## Sn4AuGd2 in P-4m2
PBEsol results
mean atomic volume: 25 Å^3/atom

## MoRh in R-3m
PBE results
DOS within ~0.2 eV of EF: 0.944 states/eV per atom
average band velocity magnitude at EF: 5.798 10⁵ m/s

## ZrTaCN in P4/mmm
PBE results
minimum optical phonon frequency ω_min at the Γ point (imaginary modes negative): 173.9 cm⁻¹

## TiMoCu6 in Pmm2
rSCAN results
remark: doubtful: it includes the strain energy of another functional's geometry
ΔEf: 0.1 eV atom⁻¹

## PtCoMn2 in P4/mmm
TPSS results
DOS within ~0.2 eV of EF: 0.471 states/eV per atom
average band velocity magnitude at EF: 3.653 10⁵ m/s
electron spin polarization in an energy window around EF: 82.92 %
maximum local spin moment: 3.427 Bohr magnetons

## Bi2NbTa in Imm2
r2SCAN results
Voigt–Reuss–Hill shear modulus: 42.94 GPa
E_VRH: 115.2 GPa
Poisson's ratio νH in the Hill approximation: 0.341
longitudinal wave speed cL in a polycrystal: 3.769 km/s
transverse acoustic velocity vT in polycrystalline form: 1.851 km/s
θD from the mean sound velocity: 217.9 K

## CdTe, +1.5% biaxial strain in the (001) plane
LDA results
remark: without LO-TO splitting
highest-frequency Γ mode without LO–TO splitting: 149 cm⁻¹
experimental value: unstrained CdTe (F-43m): highest zone-centre phonon = 141 cm⁻¹ (Raman scattering)

## YIr5 in P6/mmm
r2SCAN+SOC results
mean atomic volume: 17 Å^3/atom

## AlLiSe2 in R-3m
PET-OMat-S (machine-learned potential) results
remark: without LO-TO splitting
highest-frequency Γ mode without LO–TO splitting: 395 cm⁻¹

## Al7CoTa4 in Imm2
PBE results
theoretical density: 8.524 g/cm^3
average nearest-neighbor distance ⟨dNN⟩: 2.718 angstrom
a-axis length: 3.898 angstrom
b: 3.963 angstrom
cell parameter along the c axis: 24.51 angstrom
average nearest-neighbor distance at the 12-coordinate Ta site: 2.826 angstrom

## Pb4SSe3 in P-6m2
LDA results
remark: doubtful: it includes the strain energy of another functional's geometry
ΔEf: -0.4 eV atom⁻¹

## Ba2NF in P-3m1, +1.5% biaxial strain in the (0001) plane
PBE results
mean atomic volume: 24 Å^3/atom

## Cr4Na4PAs3 in Pmm2, +2.4% uniaxial strain along [001]
SCAN results
net spin moment: 0.9 Bohr magnetons per atom

## AlGa2InO6 in Cm, -0.75% biaxial strain in the (010) plane
PBEsol results
total energy per atom referenced to zero strain: 1.463 meV per atom
mean in-plane stress σ∥ (positive = tensile): -2.480 GPa

## Cu4AgPt in Pm
PBEsol results
mean atomic volume: 13 Å^3/atom

## MnCdO2 in R-3m
SevenNet-l3i5 (machine-learned potential) results
Voigt–Reuss–Hill shear modulus: 44.65 GPa
E_VRH: 119.0 GPa
elastic constant C11: 175.6 GPa
elastic constant C12: 84.76 GPa
elastic constant C13: 89.02 GPa
elastic constant C33: 192.5 GPa